Calculated properties

In experiments on Zn3CdSe4 (alloy, F-43m), the band gap is 2.46 eV (film, 15 K, photoluminescence).
Task: estimate the PBEsol+U result for Zn3CdSe4 (space group P-4m2, tetragonal) (+1.5% biaxial strain parallel to (110), zero out-of-plane strain).
Answer: computed smallest direct gap 1.026 eV

Task: estimate the DFT (PBEsol) result for AlTlS2 (space group I-4m2, tetragonal).
Answer: computed smallest direct gap 2.098 eV

Q: What does PBE0 give for Ga4InP3As2 (space group R3m, rhombohedral)?
A: The computed smallest direct gap is 2.254 eV.

Task: estimate the HSE06 hybrid DFT result for strontium zirconate (space group R3c, rhombohedral).
Answer: computed smallest direct gap 5.362 eV

Q: What does vdW-DF-cx give for defect chalcopyrite CdAl2Te4 (space group I-4)?
A: The computed smallest direct gap is 1.762 eV.

Task: estimate the HSE06 hybrid DFT result for ZrBiCuS4 (space group Imma, orthorhombic) (external pressure of 1 GPa).
Answer: computed smallest direct gap 1.108 eV

Task: estimate the SG4 result for Zn3Ga2Se6 (space group R3) (+2% uniaxial strain along [0001]).
Answer: computed smallest direct gap 1.153 eV

Q: What does evGW0@PBEsol give for barium aluminum tantalate (space group Fm-3m, cubic) (external pressure of 15 GPa)?
A: The computed smallest direct gap is 5.656 eV.

Measurements on BeO (P63mc) find a band gap of 10.6 eV.
Task: estimate the r2SCAN+D3(BJ)-ATM result for β-beryllium oxide.
Answer: computed smallest direct gap 8.181 eV

Task: estimate the optB88-vdW result for Zn3Mg2S4Te (space group R3m, rhombohedral) (+0.75% (0001) biaxial strain).
Answer: computed smallest direct gap 0.210 eV

Q: What does r2SCAN meta-GGA give for InAl3AsBi3 (space group Amm2, orthorhombic) (constrained to the InAl3AsSb3 lattice)?
A: The computed smallest direct gap is 0.154 eV.

Q: What does GW (G₀W₀@r2SCAN) give for cesium lead bromide (space group R-3c, rhombohedral) (-3% (0001) biaxial strain)?
A: The computed smallest direct gap is 3.178 eV.